Formula & Space group & Theory & Remark & Result & experimental value \\
\hline
chalcopyrite AgFeSe$_{2}$ & - & B3LYP & - & calculated E$_{g}$^dir 2.09 eV & - \\
Tl$_{3}$AsSe$_{3}$ & R3m, #160 & RPBE & it relaxed far from the starting structure & elastic stiffness c33 1.7 GPa; elastic stiffness c44 0.6 GPa; elastic stiffness c66 1.8 GPa & C33 37.2 GPa (acoustic velocity), C44 8.15 GPa (acoustic velocity) \\
EuIr$_{2}$Si$_{2}$ & I4/mmm, #139 & optB86b-vdW & - & cell length a 4.101 angstrom; cell length c 10.119 angstrom & a = 4.066, c = 10.022 Å (10 K, synchrotron powder diffraction) \\
cubic BaTiO$_{3}$ & - & r²SCAN+D4 & - & heat of formation -3.46 eV per atom & BaTiO3 (tetragonal, P4mm): formation enthalpy -1641 kJ/mol, or -3.402 eV/atom \\
C14 NbFe$_{2}$ & - & r²SCAN0 & - & heat of formation 0.01 eV per atom & formation enthalpy -61.4 kJ/mol (C14) \\
LiH & Fm$\bar{3}$m, #225 & r²SCANh & - & polycrystalline shear modulus G 44.9 GPa; effective isotropic Young modulus Y 95.4 GPa; Poisson coefficient ν in the isotropic approximation 0.0628; elastic stiffness c11 84.1 GPa; elastic stiffness c12 12.5 GPa; elastic stiffness c13 12.5 GPa & shear modulus 35.6 GPa (powder, ultrasonic pulse-echo), Young's modulus 76 GPa (polycrystal, 298 K, 7Li isotope, ultrasound), Poisson's ratio 0.086 (polycrystal, 298 K, 7Li isotope, ultrasound), C11 63.6 GPa (single crystal, ultrasonic sound velocity), C12 14.93 GPa (single crystal, 298 K, 7Li isotope, adiabatic) \\
scheelite-type HfGeO$_{4}$ & - & GGA-PBEsol & - & heat of formation -2.67 eV per atom & - \\
Cs3As & P63cm & revTPSS & - & heat of formation -0.31 eV per atom & - \\